According to r²SCAN+D3(BJ), C12H6Se6 in C2/c (at 2 GPa) has a calculated smallest direct gap of 0.991 eV.
According to HSE, ordered Mg0.5Cd0.5Se in Amm2 (+1% isotropic strain within the (100) plane) has a lattice constant a of 4.405 Å, a lattice constant b of 9.009 Å, a lattice constant c of 11.92 Å, a density of 4.139 g/cm³, a mean distance to the nearest neighbour of 2.602 Å and a shortest distance from Cd to its first shell of neighbours of 2.653 Å.
According to HSE, PbSnO3 in C2/m (-1.5% isotropic strain within the (001) plane) has a calculated smallest direct gap of 3.007 eV. Measurements on unstrained PbSnO3 (Fd-3m) find a band gap of 2.8 eV (powder, UV-vis diffuse reflectance).
At the HSE level, Ba3HfMn2O9 in P3m1 shows a volume of 12.5 Å³ per atom.
According to r²SCAN, RuP4 in C2221 has a volume of 15.5 Å³ per atom. Measurements on RuP4 (P-1) find a volume of 15.44 Å³/atom (diffraction).
At the r²SCAN level, Fe3Rh2 in P4/mmm shows a calculated band gap of 0.00 eV.
At the GGA-PBEsol level, HfMnO4 in P21/c shows a volume of 10.7 Å³ per atom.
At the HSE level, Fe2CoAlC in P4/mmm shows a density of states within about 0.2 eV of the Fermi level of 0.317 states/eV per atom, a spin polarisation near the Fermi level of -16.16 % and a largest spin moment on one atom of 2.556 μB.
At the PET-OMAD-S (machine-learned potential) level, Pd2CdIn5 in Amm2 (remark: doubtful: it relaxed to a cell whose proportions differ from the given one's by over 8%) shows a volume of 20.6 Å³ per atom.
At the GGA-PBEsol level, CoNi4Ru2Al4 in P3m1 ([11-20], [1-100] shear strain component = +0.75%) shows a magnetic moment of 0.11 μB per atom.
According to HSE, NaBiSn2O6 in C2/m has a mean distance from the Sn site to its 5 nearest neighbours of 2.034 Å.
According to HSE, Y2Co4Si3P in P4mm (↑↓↑↓ spin stacking of (101) planes) (remark: doubtful: a missing or small moment may come from starting with too little spin, or none) has a density of states within about 0.2 eV of the Fermi level of 0.237 states/eV per atom and a largest spin moment on one atom of 0.001 μB.
According to CAM-B3LYP, Sn3Cl8 in P21/c has a calculated smallest direct gap of 5.536 eV.
According to MACE-MPA-0+D3(BJ) (machine-learned potential), In3GaSe3S in Cm (-2% isotropic strain within the (100) plane) has an energy relative to the unstrained cell of 7.364 meV/atom and a mean in-plane stress, positive in tension of -2.184 GPa.
According to HSE, SrMgAg2Ga2 in P-3m1 (remark: doubtful: it includes the strain energy of another functional's geometry) has a formation energy of -0.31 eV per atom.
At the PET-OMat-S (machine-learned potential) level, CoFeAs in F-43m (remark: doubtful: the cell is unstable against strain in DFT) shows a longitudinal speed of sound in a polycrystal of 5.160 km/s, a transverse speed of sound in a polycrystal of 2.521 km/s and an elastic Debye temperature of 355.3 K.